- Fe in Fm-3m, (111) surface, 9.8 Å film: PBEsol (remark: doubtful) WF 5.3 eV [observed: Fe (Im-3m): work function = 4.81 eV ((111) face)]
- monoclinic KO3Cl in P21/m, (010) surface, 5.6 Å film: r2SCAN ionization potential (IP) 7.2 eV
- hexagonal GeSb2Te4 in R-3m, neutral Te-on-Ge antisite, 28-atom cell: PBE mean radial shift ⟨Δr⟩ of the defect's first neighbours (negative if inward) 0.113 angstrom, maximum change in position of a host atom 0.113 angstrom
- copper(001) surface, 10.9 Å slab: EAM (force field) specific surface energy 1.3 J/m² [observed: Cu (Fm-3m): mean surface energy = 1.72 J/m² (solid at melting point)]
- Al₃AsSb₂ in P3m1, #156, Hg substituting for Al (next to 1 As and 3 Sb), sublattice concentration 1/12: PBEsol ΔE_sub 1.0 eV
- CuAu-type InMg(110) surface, 9.3 Å slab: LDA specific surface energy 0.7 J/m²
- LuSH in P4/nmm, neutral S vacancy, 24-atom cell, from the pure elements: r²SCAN+D3(BJ) defect formation energy 4.5 eV
- B20 CoSi in P213, (001) surface, 6.6 Å film: RPBE (remark: doubtful: it includes the strain energy of another functional's geometry) specific surface energy 1.7 J/m²